Computed values

[DFT (PBEsol)] Cs₃Bi₂Br₉ perovskite: atomic volume = 38.0 A^3/atom [measured: volume = 38.79 Å³/atom (diffraction)]
[AM05] magnetite (Fe3O4) (Fd-3m): atomic volume = 10.1 A^3/atom [measured: volume = 10.58 Å³/atom (293 K, diffraction)]
[r²SCAN+rVV10] orthorhombic V₂O₅ (Pmmn): atomic volume = 12.3 A^3/atom [measured: volume = 12.91 Å³/atom (diffraction)]
[r²SCAN+rVV10] K2Hg3Sn2S8 (Aea2): atomic volume = 27.1 A^3/atom [measured: volume = 27.20 Å³/atom (293 K, diffraction)]
[revPBE] chalcopyrite AgFeSe₂: atomic volume = 25.0 A^3/atom
[DFT (r2SCAN)] Heusler Ni₂TaAl: atomic volume = 13.1 A^3/atom
[r²SCAN-L] tetragonal Nb₅Ge₃: atomic volume = 16.7 A^3/atom
[revPBE+D3] L12 LuPd₃: atomic volume = 16.1 A^3/atom [measured: volume = 16.43 Å³/atom (diffraction)]
[MACE-MPA-0 (a learned potential that was trained on PBE), at its own relaxed structure and not DFT's] cotunnite-type CaH₂ (Pnma): atomic volume = 12.0 A^3/atom [measured: volume = 11.98 Å³/atom (diffraction)]
[PBE0] pyrope garnet Mg₃Al₂Si₃O₁₂: atomic volume = 9.4 A^3/atom [measured: volume = 9.40 Å³/atom (298 K, diffraction)]
[optB88-vdW] Ba4Cu3Ge20 (Pm-3n): atomic volume = 23.2 A^3/atom [measured: volume = 22.53 Å³/atom (diffraction)]
[hybrid DFT (HSE06)] laurite (RuS₂): atomic volume = 14.6 A^3/atom [measured: volume = 14.72 Å³/atom (diffraction)]
[PET-MAD (a learned potential that was trained on r²SCAN), at its own relaxed structure and not DFT's] CaAl4O7 (C2/c): atomic volume = 12.4 A^3/atom [measured: volume = 12.43 Å³/atom (diffraction)]
[DFT (r2SCAN)] Na₂Ti₆O₁₃ (C2/m): atomic volume = 12.2 A^3/atom [measured: volume = 12.20 Å³/atom (diffraction)]
[optB86b-vdW] pyrite-type SiAs₂ (Pa3̄): atomic volume = 18.7 A^3/atom [measured: volume = 18.21 Å³/atom (diffraction)]
[DFT (LDA)] trigonal Te (P3₁21): atomic volume = 31.3 A^3/atom [measured: volume = 33.77 Å³/atom (diffraction)]
[DFT (PBEsol)] Cu₂O(SO₄) (C2/m): atomic volume = 11.9 A^3/atom [measured: volume = 11.94 Å³/atom (diffraction)]
[vdW-DF-cx] Ba₃GeS₅ (Pnma): atomic volume = 26.8 A^3/atom [measured: volume = 27.49 Å³/atom (296 K, diffraction)]
[vdW-DF3-opt2] rock-salt YbSe (Fm3̄m): atomic volume = 24.1 A^3/atom [measured: volume = 22.67 Å³/atom (diffraction)]
[optB86b-vdW] TlAgTe₂ (I4̄m2): atomic volume = 29.1 A^3/atom [measured: volume = 29.23 Å³/atom (diffraction)]
[vdW-DF-cx] pyrite-type MnS₂: atomic volume = 13.6 A^3/atom [measured: volume = 18.76 Å³/atom (diffraction)]
[DFT (PBE)] Co₂MnSn (Fm3̄m): atomic volume = 13.4 A^3/atom [measured: volume = 13.57 Å³/atom (diffraction)]
[B3LYP] Ti₂GeC MAX phase (P6₃/mmc): atomic volume = 13.6 A^3/atom
[vdW-DF3-opt2] Nb₂AlC MAX phase: atomic volume = 14.5 A^3/atom